Calculated properties

We ran DFT-LDA on RuTa3W2 in Cmmm (remark: doubtful: it includes the strain energy of another functional's geometry) and found that its energy of formation is -0.21 eV per atom.

When Cs2RbIrO6 in Fm-3m is calculated with MACE-MPA-0 (machine-learned potential), the bulk modulus is 26 GPa.

When AlGa4InN6 in R3 is calculated with HSE06 hybrid DFT, the calculated smallest direct gap is 2.975 eV and the hole mass (harmonic mean over directions) is 0.500 m_e.

When Al3Fe2Ir in P4/mmm is calculated with LAK, the density of states within about 0.2 eV of the Fermi level is 0.566 states/eV per atom, the spin polarisation near the Fermi level is -45.68 % and the largest spin moment on one atom is 2.249 μB.

We ran vdW-DF-cx on Rh2Co3 in I4/mmm and found that its net moment is 0.98 μB per atom.

We ran HSE06 hybrid DFT on AgGa in Pm-3m (remark: doubtful: it includes the strain energy of another functional's geometry) and found that its energy of formation is 0.08 eV per atom.

We ran DFT (PBEsol) on Al5IrNi3Pt in P4mm and found that its density of states within about 0.2 eV of the Fermi level is 0.339 states/eV per atom.

When SnF4 (stannic fluoride) in C2/c is calculated with rVV10, the volume is 11.7 Å³ per atom. As measured, SnF4 (I4/mmm) has a volume of 13.01 Å³/atom (diffraction).